Simulation summary

Compound & Symmetry & System & lab value & Theory & Result \\
\hline
Rh2Rb9O9 & C2/m & - & - & r2SCAN & density ρ 4.40 g/cm^3; E_hull (compound itself excluded from the hull) 44 meV/atom; cohesive energy 3.37 eV atom⁻¹ \\
AuNa3S2 & R-3c & - & - & r2SCAN+rVV10 & bulk elastic modulus 33 GPa \\
MoSeCl3 & C2/c & - & - & r2SCAN+rVV10 & magnetic moment 0.0 μB/atom \\
TiThBa2O6 & Fm-3m & - & - & r2SCAN, harmonic & lowest zone-centre optical mode frequency calculated with r2SCAN (negative if imaginary) -93 1/cm; highest q = 0 phonon frequency from the analytic part of the r2SCAN dynamical matrix 778 1/cm; r2SCAN frequency of the softest cell-doubling mode (imaginary shown as negative) -49 1/cm; largest imaginary phonon frequency (r2SCAN, given as negative, 0 if none) -93 1/cm; highest phonon frequency calculated with r2SCAN 778 1/cm; ω_tilt of the octahedra in r2SCAN (< 0 if imaginary) -93 1/cm \\
NiZrSi & F-43m & - & - & r2SCAN & mean atomic volume 16 A^3/atom \\
barium magnesium fluoride & Cmc2_1 & - & - & r2SCAN & energy gain from the polar distortion 7.6 meV/atom; polarization switching barrier 7.6 meV/atom \\
K3I2BrF10 & Cmmm & - & - & PBE & theoretical bandgap 3.0 eV \\
VKBr3 & Pnma & - & - & r2SCAN & theoretical bandgap 2.5 eV \\
CoLaK8 & P-3m1 & - & - & r2SCAN & density ρ 1.41 g/cm^3; E_hull (compound itself excluded from the hull) 59 meV/atom; cohesive energy 1.50 eV atom⁻¹; N(E_F) 0.72 per eV per atom \\
TaVH2Se4 & P-6m2 & - & - & r2SCAN+rVV10 & E_form -0.7 eV atom⁻¹ \\
SnCoLi2O4 & P2/c & - & - & r2SCAN+U & largest atom-resolved magnetic moment 2.61 μ_B; saturation magnetic polarisation J_s 0.00 T; ferromagnetic stabilization energy relative to the lowest competing magnetic order -1 meV per magnetic atom \\
iron(II,III) oxide & Imma & - & Fe3O4 (inverse spinel, Fd-3m): saturation magnetisation = 0.603 T (saturation) & r2SCAN+U & saturation magnetic polarisation J_s 0.61 T; spin polarization ratio at the Fermi energy (absolute value) 100 %; ferromagnetic stabilization energy relative to the lowest competing magnetic order -177.3 meV per magnetic atom \\
HoNaO2 & R3m & - & - & r2SCAN & E_form -3.0 eV atom⁻¹ \\
Gd3NaAs2S2 & R-3m & - & - & PET-OMat, harmonic (on a structure that the potential relaxed and DFT didn't) & lowest Γ-point optical phonon frequency from a machine-learned potential (negative if imaginary) 21 1/cm; ML-potential frequency of the top Gamma-point phonon excluding the LO shift 265 1/cm; lowest phonon frequency at cell-doubling wavevectors from a machine-learning potential (negative if imaginary) 13 1/cm; largest imaginary phonon frequency from a machine-learning potential (given as negative, 0 if none) 0 1/cm; highest phonon wavenumber calculated with a machine-learning force field 265 1/cm; average vibrational frequency calculated with a machine-learned force field 139 1/cm \\
TcNa2I6 & R-3 & u: 3.9, double counting: following, kelvin: 600 & - & PBEsol+DMFT at 600 K with U = 3.9 eV & minimum of the magnetic-ion character at the VBM and at the CBM (DMFT, 0 if gapless or if the gap is set by a wide band) 20 % \\
HfCa2O4 & Pbam & - & - & r2SCAN+U & mean atomic volume 13 A^3/atom \\
AlIr3LaCa & P-6m2 & - & - & r2SCAN & density ρ 11.75 g/cm^3; E_hull (compound itself excluded from the hull) 33 meV/atom; cohesive energy 5.90 eV atom⁻¹; N(E_F) 0.71 per eV per atom \\
MnCsF4 & I4/mcm & - & MnCsF4 (P4/nmm): volume = 16.66 Å³/atom (diffraction) & PBE & mean atomic volume 21 A^3/atom \\
SmBiO & P4/nmm & - & - & the Hubbard-I limit (on PBEsol, with multiplets scaled to measurement) & f-ion valence in the Hubbard-I approximation 3; Hubbard-I charge-transfer energy Δ_CT (filled bands → f shell) 2.3 eV \\
AgLaLi2P2 & P3m1 & - & - & r2SCAN+rVV10 & density ρ 4.93 g/cm^3; E_hull (compound itself excluded from the hull) -15 meV/atom \\
ZrSeS2 & Pm & - & - & r2SCAN+rVV10 & mean atomic volume 22 A^3/atom \\
UGeN & Cmcm & - & - & PBE & largest atom-resolved magnetic moment 0.95 μ_B; saturation magnetic polarisation J_s 0.27 T; spin polarization ratio at the Fermi energy (absolute value) 79 %; ferromagnetic stabilization energy relative to the lowest competing magnetic order 11 meV per magnetic atom \\
AgVP2Se6 & P1 & - & AgVP2Se6 (C2): saturation moment per atom = 0.15 μB (isothermal magnetization) & r2SCAN+rVV10 & largest atom-resolved magnetic moment 1.84 μ_B; saturation magnetic polarisation J_s 0.10 T; ferromagnetic stabilization energy relative to the lowest competing magnetic order 4 meV per magnetic atom \\
Fe3O10S2 & P-1 & - & - & r2SCAN & density ρ 3.79 g/cm^3; E_hull (compound itself excluded from the hull) 50 meV/atom; cohesive energy 4.71 eV atom⁻¹; N(E_F) 0.07 per eV per atom \\